Calculated properties

optB88-vdW gives 4H-GeC [P63mc] (under -2% of biaxial strain in the (0001) plane) a calculated maximum gap around the Fermi energy of 2.070 eV and a calculated energy separation between the highest filled and lowest empty states of 2.070 eV. DFT-PBE predicts that the O4 Ti1 V1 (010) surface [Cmmm] (13.2 Å film) has a WF of 5.4 eV. DFT-PBEsol predicts that hexagonal GeO2 has a lattice parameter a of 4.980 Å, a c of 5.717 Å and a crystallographic density D_x of 4.244 g/cm3. When it is measured, a = 4.987, c = 5.652 Å (α-quartz type, 299 K) and the density is 4.228 g/cm³ (α-quartz type, 298 K). DFT (LDA) gives Au2 Cu2 In1 Sn1 [I4mm] a calculated E_g of 0.0 eV. PET-OMat-S (machine-learned potential) predicts that ordered Ta0.5Nb0.5Sb [Imm2] has a volume per atom of 22 Å^3/atom. DFT-PBEsol predicts that the L12 Pd3Fe (111) surface [Pm-3m] (11.0 Å film) has a maximum local spin moment of 3.274 μ_B. DFT-PBEsol gives ZnSnO2 [Cm] a mean Zn–neighbor distance (4 nearest neighbors) of 2.077 Å. WC predicts that the (110) surface of tetrataenite (NiFe) (8.7 Å film) (remark: doubtful: it includes the strain energy of another functional's geometry) has a surface formation energy of 2.7 J/m^2. DFT-PBEsol gives CsPbBr2Cl [P4/mmm] a volume per atom of 39 Å^3/atom. DFT (LDA) gives a Ge-on-Ga substitution (Ge(Ga)) (site 1 of 2) in Al1 Ga2 In1 S6 [R3] (1 in 6) (remark: doubtful: it includes the strain energy of another functional's geometry) an energy of substitution of 1.3 eV. MACE-MPA-0 (machine-learned potential) gives neutral Li in an interstitial position (Li(i)) in Ge3 N8 Si1 Sn2 [C2/m] (28-atom cell, from the pure elements) a formation enthalpy of 0.9 eV. DFT-PBE gives GaBP2 [Pmc21] a volume per atom of 16 Å^3/atom. DFT-PBEsol predicts that the rutile TiO2 (100) surface (11.5 Å film) has an IP of 7.6 eV. In experiments on TiO2 (P42/mnm), the ionisation energy is 8 eV ((110) face). DFT-PBE predicts that Hf1 La4 O14 Ti3 [R-3m] has a m_h* (harmonic average over directions) of 0.675 m₀. DFT-PBE gives the (001) surface of HfZrO4 [P21] (15.8 Å film) an EA of 1.6 eV. DFT-PBEsol predicts that the (110) surface of RuIrCo3 [I4mm] (5.5 Å film) has a nearest-neighbor distance averaged over all atoms of 2.409 Å, a film thickness measured between the outermost atomic centers of 3.664 Å and a shortest interatomic contact of 2.327 Å.